Computed values

We ran DFT (PBEsol) on triclinic La4Ni3PtO10 (space group P-1) ((001)-plane biaxial strain: -2%) (remark: doubtful) and found that its cell volume per atom is 12 Å^3/atom.
We ran DFT (PBEsol) on orthorhombic TiRuSi (space group Pnma) (+1% uniaxial deformation along [010]) and found that its cell volume per atom is 14 Å^3/atom. When unstrained TiRuSi (Ima2) is measured, the volume is 14.16 Å³/atom (diffraction).
We ran DFT (PBEsol) on CsPrS2 (space group R-3m) and found that its cell volume per atom is 30 Å^3/atom.
When tetragonal Ag2ZnSiTe4 (space group I-4) is calculated with PET-OMat-S+D3(BJ) (machine-learned potential), the cell volume per atom is 29 Å^3/atom.
We ran PET-OMat-S (machine-learned potential) on B2 VRu (P = 8 GPa) and found that its cell volume per atom is 13 Å^3/atom. When VRu (Pm-3m) at ambient pressure is measured, the volume is 13.50 Å³/atom (diffraction).
When tetragonal RuAl2 (space group I4/mmm) (+2% uniaxial deformation along [110]) is calculated with AM05, the cell volume per atom is 14 Å^3/atom.
We ran DFT (PBEsol) on orthorhombic La3Pd4Cd4 (space group Immm) and found that its cell volume per atom is 22 Å^3/atom.
We ran HISS on rhombohedral Ti5C4O (space group R-3m) and found that its cell volume per atom is 10 Å^3/atom.
When hexagonal ScTaZn4 (space group P6_3mc) is calculated with r²SCAN-L, the cell volume per atom is 16 Å^3/atom.
When RbAlP (space group C2/m) is calculated with WC, the cell volume per atom is 25 Å^3/atom.
When ZrAgPb (space group I4/mmm) is calculated with MACE-MPA-0 (machine-learned potential), the cell volume per atom is 23 Å^3/atom.
We ran hybrid DFT (HSE06) on tetragonal Al4SnSb2Se (space group I-42m) and found that its cell volume per atom is 28 Å^3/atom.
We ran PET-MAD-S 1.6 (machine-learned potential) on monoclinic InGaBi2 (space group C2/m) ((001)-plane biaxial strain: +1.6%) and found that its cell volume per atom is 29 Å^3/atom.
When monoclinic C2N2Te4 (space group P2_1/c) is calculated with rVV10, the cell volume per atom is 29 Å^3/atom.
When triclinic CuGaCl4 (space group P-1) is calculated with rev-vdW-DF2, the cell volume per atom is 24 Å^3/atom. Measurements on CuGaCl4 (P-42c) find a volume of 24.90 Å³/atom (288 K, diffraction).
When FeZn (space group P4/mmm) is calculated with DFT (PBEsol), the cell volume per atom is 12 Å^3/atom.